formula; space group; case; theory; remark; result; lab value
Ba3ZrTi2O9; P4mm, No. 99; -; DFT (r2SCAN); doubtful; hole effective mass (harmonic mean over directions) 1.338 m_0; -
LiBiCl6; R-3; -1% uniaxial strain along [0001]; DFT-PBEsol; -; V/N 24 Å3/atom; -
LiNiZr2F11; C2/m, No. 12; -; DFT (r2SCAN); -; maximum spin magnetic moment on a single atom 1.790 μ_B; -
antifluorite Na2Se; Fm-3m, No. 225; -; MACE-MPA-0 (machine-learned potential); -; V/N 27 Å3/atom; volume = 26.31 Å³/atom (diffraction)
PbAl2HfO6; Imm2, No. 44; -; GW (G0W0@PBE); -; computed E_gap 4.8 eV; -
ScTaO4; Cmmm, No. 65; -; DFT-PBE; -; V/N 12 Å3/atom; -
InZnSiN3; Cc, No. 9; ε_biax = +2.4% in the (001) plane, all other strains zero; DFT (r2SCAN); -; "E_strain 17.23 meV/atom; mean in-plane stress σ_∥ (positive = tensile) 9.430 GPa"; -
ZrCoSi4; Amm2, No. 38; constrained to the ZrPtSi4 lattice; DFT-PBE; -; N(E) within ~0.2 eV of E_F 0.612 states/eV per atom; -
CrO3; Ama2, No. 40; +2% uniaxial strain parallel to [100]; DFT (r2SCAN); doubtful; hole effective mass (harmonic mean over directions) 2.147 m_0; -
Mn3FeNi12; P4/mmm, No. 123; under biaxial strain of +4.5% in the (001) plane; MEAM (force field); -; V/N 12 Å3/atom; -
NiCu3; Pmmm, No. 47; -; DFT (r2SCAN); -; avg. Fermi velocity v_F 5.172 10⁵ m/s; -
B4N2AsP; P1, No. 1; +2% strain along [001], no Poisson relaxation; GFN1-xTB (tight binding); -; computed E_gap 0.0 eV; -
Ru3Ir2Co; P-3m1; +0.75% uniaxial strain along [0001]; DFT-PBE; -; magnetic moment per atom 0.2 μ_B/atom; -
LiGaS2; P21; -; PET-OMAD-S+D3(BJ) (machine-learned potential); -; compression modulus 47 GPa; -
MgZr2O5; Cmcm; -1.5% biaxial strain in the (001) plane; rigid-ion Morse (force field); -; V/N 14 Å3/atom; -
CuSn3O4; P4mm, No. 99; under biaxial strain of +1.5% in the (100) plane; rev-vdW-DF2; -; V/N 17 Å3/atom; -
Ba2ZrSnO6; P4/mmm, No. 123; -; DFT (r2SCAN); -; V/N 15 Å3/atom; -
Mg3ZnO4; R-3m, No. 166; -; GW (G0W0@PBE); -; computed E_g^dir 5.477 eV; -
GeSb2Te4; -; 2D form; PBE0@PBE; doubtful; CBM depth below vacuum 4.5 eV; -
WSeS; -; sheet; HSE06@PBE; -; computed E_gap 2.2 eV; -
V2Te3; R-3, No. 148; under biaxial strain of -1% in the (0001) plane; DFT-PBE; -; "lattice constant a 6.786 Å; c-axis lattice parameter 18.66 Å; ρ 6.488 g/cc; mean nearest-neighbour distance 2.751 Å; min. V–1NN distance 2.749 Å; largest V–ligand distance in the first coordination shell 3.096 Å"; -
Hg2STe; R3m, No. 160; -; DFT-PBEsol; -; N(E) within ~0.2 eV of E_F 0.085 states/eV per atom; -
PtNi5Al2; R-3m, No. 166; at a pressure of 6 GPa; DFT-PBEsol; -; N(E) within ~0.2 eV of E_F 0.728 states/eV per atom; -
CuGaCd; Pmmm, No. 47; under biaxial strain of -0.75% in the (001) plane; DFT-PBEsol; -; V/N 17 Å3/atom; -